## D019 Mg0.25Cd0.75, (0001)-oriented surface, 7.5 Å thin film
DFT-LDA results
theoretical band gap: 0.0 eV
measured: bulk MgCd3 (DO_19, P63/mmc): band gap = 0 eV (a metal, no gap)

## ordered In0.5Ga0.5N in Pmn2_1, (100)-oriented surface, 6.8 Å thin film
HSE06@PBE results
electron affinity χ: 4.5 eV

## ScVSi2 in Pmc21, (010) surface, 15.1 Å film
GGA-PBEsol results
workfunction: 3.6 eV

## InCr3O4Cl4 in Pmm2
LDA+U results
remark: doubtful
electron effective mass m*: 1.43 m₀

## low cristobalite (silicon(IV) oxide), (100)-oriented surface, 7.5 Å thin film
HSE06@PBE results
theoretical smallest direct gap: 7.609 eV
measured: bulk SiO2 (P42/mnm): optical gap = 8.75 eV (single crystal, 290 K, optical absorption threshold)

## phenacite-type trigermanium tetranitride, (0001)-oriented surface, 6.2 Å thin film
DFT-LDA results
theoretical band gap: 1.2 eV

## MgCu2 in Fd-3m, neutral Mg vacancy, 24-atom cell, Mg-rich
GGA-PBE results
E_f: 1.5 eV

## cubic zinc telluride, point defect As_Te, 25% As substitution
DFT-LDA results
theoretical widest DOS gap near the Fermi level EF: 1.059 eV
theoretical energy separation between the highest filled and lowest empty states: 0.000 eV
measured: undoped ZnTe (zinc blende, F-43m): band gap = 2.25 eV

## HfZrCN in R3m, (11-20)-oriented surface, 9.7 Å thin film
GGA-PBEsol results
⟨dNN⟩: 2.189 Å
film thickness measured between the outermost atomic centers: 8.073 Å
min. internuclear distance: 2.113 Å

## Ga2Al2P3As in Amm2, neutral point defect v_As, relative to the pure elements, supercell of 32 atoms
PET-OMat-S (machine-learned potential) results
E_f: 3.1 eV

## MoN (molybdenum mononitride) in P6_3/mmc, neutral point defect v_N, 32-atom simulation cell
GGA-PBEsol results
average outward displacement of the defect's nearest neighbors: 0.000 Å
largest displacement of a host atom: 0.058 Å

## Ti8Si7Ge in P2/m, neutral Si vacancy (site 1 of 5), 32-atom cell, from the pure elements
PET-OMat-S (machine-learned potential) results
E_f: 2.0 eV